Simulation summary

Crystal; Space group; System; Functional; Remark; Result; measured
Pt-Ni compound PtNi6; No. 148; -; HSE06; doubtful: it includes the strain energy of another functional's geometry; formation energy -0.20 eV/atom; -
Ba2In2O5 (barium indium oxide); No. 25; neutral H_{i} defect, periodic cell with 36 atoms; HSE06; -; "computed widest gap near the Fermi level 0.670 eV; computed gap between filled and empty levels 0.586 eV; net spin moment of the cell 1 μB; largest spin moment on one atom 0.150 μB"; Ba2In2O5 (Ima2): optical gap = 2.94 eV (at an unstated temperature, by diffuse reflectance spectroscopy, on a polycrystal)
Sr4SSe3; No. 65; -; HSE06; -; volume 30.0 Å³/atom; -
Y2Co2IrRh; C2/m; -; PBEsol+SOC; not the ground state; magnetic moment 0.21 μB/atom; -
barium strontium chloride (Ba2SrCl6); No. 71; (110) facet, d_slab = 8.2 Å; PBEsol; -; ionization potential 7.11 eV; -
Ag-Cu-Al compound AgCuAl; No. 11; -; r2SCAN; -; density of states within about 0.2 eV of the Fermi level 0.262 states/eV per atom; -
NiSi2; Fm-3m; (311) surface, 19.5 Å film; optPBE-vdW; -; density of states within about 0.2 eV of the Fermi level 0.266 states/eV per atom; -
ZnPbTi4N2; P-6m2; neutral N vacancy, 32-atom cell; r²SCAN+rVV10; -; "mean outward shift of the defect site's first shell of neighbours 0.028 Å; largest shift of a host atom 0.056 Å"; -
Ta2Sn3S2Se8; P3m1; neutral Se vacancy (site 6 of 8), 45-atom cell; rVV10; -; density of states within about 0.4 eV of the Fermi level 0.373 states/eV per atom; -
manganese iron germanide (MnFe4Ge3); No. 229; -; rVV10; -; formation energy 0.02 eV/atom; -
niobium ruthenium germanide (NbRuGe); No. 187; neutral V_{Ru} defect, pure-element reservoirs, 36-atom supercell; vdW-DF3-opt2; doubtful: it includes the strain energy of another functional's geometry; formation energy 2.32 eV; -
Sr2PtNiO6; R-3; -; PBEsol+DMFT; -; "largest lasting moment of a d shell in the paramagnet 0.241 μB; largest instantaneous moment of a d shell 1.282 μB"; -